Simulation summary

| crystal | symmetry | functional | remark | result | experimental value |
|---|---|---|---|---|---|
| CaIn2O4 | Cmcm | hybrid DFT (HSE06) | - | computed minimum direct energy gap 3.33 eV; computed energy gap including spin-orbit interaction 3.18 eV | CaIn2O4 (Pnma): band gap 3.2 eV (powder, approximate, RuO2-loaded photocatalyst); CaIn2O4 (orthorhombic, Pnma): band gap 3.88 eV (powder, diffuse reflectance) |
| BaCu₂SbAs | #129 | DFT (r2SCAN) | - | lightness in the CIE L*a*b* color space 63; redness (a*) 2; CIELAB b* -13; C*ab 13 | - |
| SrCaCu | #12 | DFT (r2SCAN) | - | first-neighbor distance r(Cu–Cu) 2.52 Å; distance between the nearest calcium and copper atoms 3.07 Å; distance between the nearest strontium and copper atoms 3.14 Å | - |
| Ca₂PtSn | #11 | DFT (r2SCAN) | - | real dielectric function ε1(633 nm) -2.2; imaginary part of the dielectric constant at a wavelength of 633 nm 9.6 | - |
| KNOF₂ | #62 | DFT (r2SCAN) | - | occupation n_2p per F atom 5.6; mean energy of the filled fluorine 2p states measured from the valence band edge -0.69 eV | - |
| Cs₂SnSbH | #11 | r2SCAN+rVV10 | - | distance between the nearest tin and hydrogen atoms 1.83 Å; distance between the nearest tin and antimony atoms 2.91 Å; distance between the nearest cesium and hydrogen atoms 2.92 Å | - |
| AgCu₃F₆ | #12 | DFT (r2SCAN) | - | volume 12.5 Å³/atom | - |
| cubic GaMo₄S₈ | - | DFT (r2SCAN) | - | occupation n_4s per Ga atom 1.0; mean energy of the filled gallium 4s states measured from the valence band edge -8.50 eV; occupation n_4p per Ga atom 1.7; occupation n_4d per Mo atom 5.1; mean energy of the filled molybdenum 4d states measured from the valence band edge -2.88 eV; occupation n_3p per S atom 4.4 | - |
| CsMgCo₂Br₈ | #2 | hybrid DFT (HSE06) | - | computed minimum direct energy gap 0.33 eV | - |
| Zr₄AgSi₄ | #12 | DFT (r2SCAN) | - | first-neighbor distance r(Si–Si) 2.39 Å; distance between the nearest silver and silicon atoms 2.52 Å; distance between the nearest zirconium and silicon atoms 2.73 Å | - |
| Nb₅ZnSn₃ | #193 | DFT (r2SCAN) | - | bare conduction-electron plasma energy Ep 2.68 eV; energy of the lowest plasmon mode 18.10 eV; fraction of incident sunlight absorbed by an opaque specimen 44 %; T_vis of a 10 nm film 26 %; width of the hyperbolic region 0.00 eV; average interband contribution to Im(ε) in the 800–2500 nm range 45 | - |
| Rb₂Li₂HfO₄ | #12 | DFT (r2SCAN) | - | computed smallest same-k valence-to-conduction gap with SOC 4.52 eV | - |
| Li₇NbO₆ | #146 | r2SCAN shifted to the HSE06 gap | - | lowest photon energy with direct absorption coefficient α_dir ≥ 1 μm⁻¹ 5.61 eV; computed energy difference ΔE (absorption onset minus band gap) 0.25 eV; lowest photon energy with direct absorption coefficient α_dir ≥ 10 μm⁻¹ 5.66 eV; direct-transition absorption coefficient α(589 nm) 0.00 per μm; photovoltaic efficiency limit of a 0.5 μm film from direct optical transitions 0.0 % | - |
| RuSn | #221 | DFT (r2SCAN) | - | real dielectric function ε1(633 nm) 7.8; imaginary part of the dielectric constant at a wavelength of 633 nm 23 | - |
| K₂NpGeS₄ | #10 | r2SCAN+rVV10 | - | formation energy relative to the convex hull 84 meV/atom; cohesive energy per atom 4.26 eV atom⁻¹; D_calc 4.25 g/cm3; DFT+SOC formation energy -1.360 eV atom⁻¹ | - |
| Mg₃CuGa₂ | #72 | DFT (r2SCAN) | - | principal EFG component Vzz at the Cu site 1.72 ×10²¹ V/m²; (Vxx − Vyy)/Vzz at the Cu site 0.06; absolute value of eQV_zz/h at the copper nucleus 9.13 MHz; highest nuclear quadrupole resonance frequency of copper 4.57 MHz; principal EFG component Vzz at the Ga site -6.12 ×10²¹ V/m²; (Vxx − Vyy)/Vzz at the Ga site 0.25 | - |
| ordered Cs₀.₇₅K₀.₂₅Pb | #63 | DFT (r2SCAN) | - | first-neighbor distance r(Pb–Pb) 3.07 Å; distance between the nearest potassium and lead atoms 3.54 Å; distance between the nearest cesium and lead atoms 3.87 Å | - |
| Ca₃ZnSn₂ | #62 | DFT (r2SCAN) | - | occupation n_3d per Zn atom 10; occupied Zn 3d band center relative to the Fermi level -7.66 eV; occupation n_5s per Sn atom 1.7; occupied Sn 5s band center relative to the Fermi level -7.20 eV; occupation n_5p per Sn atom 4.3; occupied Sn 5p band center relative to the Fermi level -1.73 eV | - |
| HoPtGa | #62 | DFT (r2SCAN) | - | intensity reflection coefficient at 450 nm 40 %; intensity reflection coefficient at 550 nm 47 %; intensity reflection coefficient at 633 nm 52 %; intensity reflection coefficient at 650 nm 52 % | - |
| La₂Pt₃ | #64 | DFT (r2SCAN) | - | imaginary part of the dielectric constant due to interband transitions at 0.5 eV 66; imaginary part of the dielectric constant due to interband transitions at 0.75 eV 52; imaginary part of the dielectric constant due to interband transitions at 1 eV 37; imaginary part of the dielectric constant due to interband transitions at 1.25 eV 24; imaginary part of the dielectric constant due to interband transitions at 1.5 eV 19; imaginary part of the dielectric constant due to interband transitions at 2 eV 16 | - |
| TlSrSmBr6 | P-31c | hybrid DFT (HSE06) | 4f levels left out | computed minimum direct energy gap 4.66 eV; computed energy gap including spin-orbit interaction 4.30 eV; computed smallest same-k valence-to-conduction gap with SOC 4.40 eV | - |
| BaSr2Cu3O6 | P4/mmm | DFT (r2SCAN) | - | magnetic moment per atom 0.00 μB/atom | - |
| MoCoRh2 | Cmcm | DFT (r2SCAN) | metallic, and in good metals electrons carry most of the heat | Pugh's ratio B/G 2.12; longitudinal acoustic velocity 6.14 km/s; sound velocity vT (shear mode) 3.30 km/s; average acoustic velocity 3.68 km/s; Debye temperature TD 462 K; κph,min 1.3 W m-1 K-1 | - |
| YZnSi | #187 | DFT (r2SCAN) | - | volume 19.6 Å³/atom | - |